| crystal | space group | case | theory | remark | calculated Eg [eV] | experiment |
|---|---|---|---|---|---|---|
| D03 Fe3Ga | - | (110) face, thickness t = 6.0 Å | r2SCAN meta-GGA | - | 0.00 | - |
| Sc3In2N5 | C2/m | (100) surface, 9.3 Å film | DFT (PBE) | - | 0.00 | - |
| 3R-MoSe2 | - | nanosheet, 1L | HSE06@PBE | - | 2.10 | MoSe2 (3-layer polytype, R3m): optical gap = 1.51 eV (nanostructure, 2 layers, photoluminescence) |
| zircon ThGeO4 | - | - | HSEsol | - | 5.75 | - |
| InGaS2 | #164 | nanosheet, 1L | HSEsol | - | 2.91 | - |
| Al2Si2O7 | C2/c | - | r2SCAN meta-GGA | - | 6.08 | - |
| 24H-CdI2 | - | nanosheet, 4-layer-thick film | optB88-vdW | - | 2.49 | bulk CdI2 (phase not stated): band gap = 3.1 eV (bulk) |
| CdTeMoO6 | #113 | nanosheet, 1L | PBE+D3(BJ) | - | 3.27 | bulk CdTeMoO6 (tetragonal, P-421m): band gap = 3.59 eV |
| SnGe2Te3 | #8 | (010) face, thickness t = 6.5 Å | HSE06 hybrid DFT | - | 0.93 | - |
| rock salt LaSb | #225 | (001) face, thickness t = 16.4 Å | DFT (PBE) | - | 0.00 | bulk LaSb (NaCl type, Fm-3m): band gap = 0 eV (a metal, no gap) |
| cubic perovskite RbSnI3 | - | - | r2SCAN meta-GGA | - | 0.42 | - |
| ScHgGaO4 | #160 | - | HSE06 hybrid DFT | - | 2.32 | - |
| Mg4CaZnCl12 | - | nanosheet | revTPSS | - | 5.18 | - |
| Sc3AlInN5 | #44 | - | DFT (PBE) | - | 1.06 | - |
| SiO2 | #33 | (100) face, thickness t = 10.3 Å | HSE06 hybrid DFT | - | 3.81 | bulk SiO2 (phase not stated): band gap = 9.0 eV (indirect) |
| Sr3CrN3 | P63/m | (0001) surface, 7.8 Å film | r2SCAN meta-GGA | doubtful: a reported test of magnetic order or of stability may not show what is said of it | 0.00 | - |